Calculated properties

Calculations on Si2GeSn (P-4m2) (+1% biaxial strain in the (110) plane) with PBEsol yield a strain energy of 1.724 meV atom⁻¹ and a half-trace of the in-plane stress tensor (compression negative) of 1.195 GPa.

With PBEsol, we obtain for tetragonal MnFe6Pt (P4/mmm, no. 123) (ε_[110] = -1%, uniaxial) a net magnetization of 2.14 μ_B/atom.

With SCAN, we obtain for rhombohedral Sb a volume of 30.0 Å³/atom. Experimentally, it has a volume of 29.96 Å³/atom (4 K, diffraction).

With PBEsol, we obtain for tetragonal Ba2BiTaO6 (P4/mmm, no. 123) a lattice parameter along the a axis of 4.267 Å, a c lattice constant of 8.579 Å, a D_calc of 8.086 g/cm^3 and an average nearest-neighbour interatomic distance of 2.245 Å.

With PBE, we obtain for NiMn2SnO6 (R3) (remark: not the ground state) a volume of 10.9 Å³/atom.

Calculations on monoclinic ordered Cd0.6Hg0.2Zn0.2Se (Cc, no. 9) with PET-OMAD-S (machine-learned potential) yield a formation enthalpy of -0.51 eV atom⁻¹.

With PBEsol, we obtain for rhombohedral Ta2Ru2Ni3Si8 (R3m, no. 160) a mean density of states in a window of roughly ±0.4 eV centred on EF of 0.464 states/eV per atom.

Calculations on orthorhombic FePt2Pd (Pmmm, no. 47) with PBEsol yield a volume of 14.1 Å³/atom.

Calculations on tetragonal ordered Cd0.5Zn0.5S (P-4m2, no. 115) (ε = +2% along [110], all other strain components zero) with LDA yield an average nearest-neighbour interatomic distance of 2.374 Å, a min. Cd–1NN distance of 2.500 Å and a d_max from Cd to its first coordination shell of 2.500 Å.

With optB88-vdW, we obtain for Ni2AsSb (P-6m2) (at 6 GPa) a volume of 15.9 Å³/atom.

With LDA, we obtain for trigonal As2ScB3N6 (P3m1, no. 156) (8 GPa) a mean density of states in a window of roughly ±0.4 eV centred on EF of 0.256 states/eV per atom.

Calculations on a two-dimensional crystal of As with LDA yield a computed energy gap of 1.41 eV.

Calculations on trigonal GeBi3InTe7 (P3m1, no. 156) with rev-vdW-DF2 yield a D_calc of 7.234 g/cm^3, an average nearest-neighbour interatomic distance of 3.042 Å, a lattice parameter along the a axis of 4.360 Å, a c lattice constant of 23.81 Å and an average nearest-neighbor distance at the 6-coordinate In site of 3.048 Å.

With LDA, we obtain for CdPbS2 (P4/mmm) a volume of 22.2 Å³/atom.

With LDA, we obtain for HfVN2 (P4/mmm) (-3.6% uniaxial strain along [100], other dimensions held) (remark: not the ground state) a net magnetization of 0.00 μ_B/atom.

Calculations on Fe2PtNi (Pmmm) (+2% biaxial strain in the (001) plane) with LDA yield a computed energy gap of 0.00 eV.

With PBEsol, we obtain for rhombohedral BiAlO3 (R3c, no. 161) a volume of 11.0 Å³/atom.

With PBEsol, we obtain for hexagonal Ba2Ag2PBi (P-6m2, no. 187) (+0.75% biaxial strain parallel to (11-20)) (remark: doubtful) a mean density of states in a window of roughly ±0.2 eV centred on EF of 0.093 states/eV per atom.

With r²SCAN, we obtain for B2 ScPt a volume of 17.8 Å³/atom. When it is measured, the volume is 17.48 Å³/atom (diffraction).

With PBE, we obtain for hexagonal YAlN2 (P-6m2, no. 187) (remark: doubtful) an orientationally averaged effective hole mass (harmonic average) of 0.252 m_0.

Calculations on rock-salt NaF (Fm-3m) (-1% biaxial strain in the (111) plane) with PBE yield a lattice parameter along the a axis of 4.676 Å, a D_calc of 2.728 g/cm^3, an average nearest-neighbour interatomic distance of 2.338 Å, a min. Na–1NN distance of 2.338 Å, a d_max from Na to its first coordination shell of 2.338 Å and a strain perpendicular to the (111) plane of 0.682 %. Experiment gives unstrained NaF (Fm-3m) a = 4.62 Å (298 K). Experiment gives unstrained NaF (cubic, Fm-3m) a density of 2.79 g/cm³ (single crystal, 298 K).

With PBEsol, we obtain for thorutite (ThTi2O6) (ε_[001] = +3%, uniaxial) a volume of 12.9 Å³/atom. Experiment gives unstrained ThTi2O6 (C2/m) a volume of 12.86 Å³/atom (diffraction).

Calculations on HgCd3S3Se (P3m1) with Stillinger-Weber (force field) yield an elastic stiffness constant C44 of 31.24 GPa.

Calculations on monoclinic ordered Hf0.25Zr0.25Ti0.5Si (Pm, no. 6) (ε_[010] = +3%, uniaxial) with PBEsol yield a lattice parameter along the a axis of 5.101 Å, a b of 3.807 Å, a c lattice constant of 6.618 Å, a D_calc of 6.172 g/cm^3, an average nearest-neighbour interatomic distance of 2.546 Å and a min. Si–1NN distance of 2.451 Å.